First-principles data

crystal, space group, case, method, remark, computed energy gap [eV], observed
Cd1 Lu5 O18 Sc5 Si1, No. 7, -, r2SCAN0, -, 5.8, -
Be2HfN2, P63/mmc, -, G0W0 with spin-orbit coupling, -, 1.4, -
Cs1 Er1 O2, No. 194, -, HSE06, 4f levels left out, 4.1, -
Ba2 N2 Nd1, No. 166, -, r2SCAN+rVV10, 4f levels left out, 0.0, -
TeO3 (tellurium trioxide), No. 227, -, HSE06, -, 2.2, TeO3 (R-3c): band gap 3.1 eV (reanalysis of a published diffuse reflectance spectrum)
Cl2 Mn1 S2 Sn2, No. 12, -, HSE06, -, 2.5, -
Hf7 N6 O6 Yb1, No. 205, -, HSE06, -, 0.9, -
Ca2 Ga2 La1 O8 Y1, No. 26, -, r2SCAN, -, 4.5, -
Ge3 O16 Ti3 Zn4, No. 155, -, HSE06, -, 4.8, -
Cs1 Rb2 S1 Se3 V1, No. 62, -, G0W0 with spin-orbit coupling, -, 2.9, -
Ba1 Li1 S3 Y1, No. 63, -, HSE06, -, 2.8, -
Cr15 N64 Zn47 Zr2, No. 8, -, HSE06, -, 2.0, -
F6 Nd1 Pr1, No. 5, -, HSE06, 4f levels left out, 9.9, -
Cd3ZnP8, P21, -, DD-r2SCANH with spin-orbit coupling, -, 2.1, -
Ca2RuO6, P42/mnm, -, HSE06, -, 1.2, -
LiGaO2 (lithium gallate), No. 164, -, HSE06, -, 3.0, "LiGaO2 (orthorhombic, Pna21): band gap 5.6 eV"
TiCuAuIn, F-43m, no spin, HSE06, -, 0.0, -
Ca1 Mg7 O8, No. 225, -, r2SCAN, -, 5.2, -
Bi2 Ca2 O7, No. 152, -, G0W0 with spin-orbit coupling, -, 2.0, -
Cu1 Fe2 Ni1 Pt2, No. 43, -, r2SCAN, -, 0.0, -
half-Heusler DyPdSb, -, -, HSE06, 4f levels left out, 0.4, -
Na8Al6HSi6O26F, P1, -, HSE06, -, 5.0, -
Mg2In4SeS7, Cm, -, HSE06, -, 1.8, -
BaFe3Si3, P63/m, -, r2SCAN, -, 0.0, -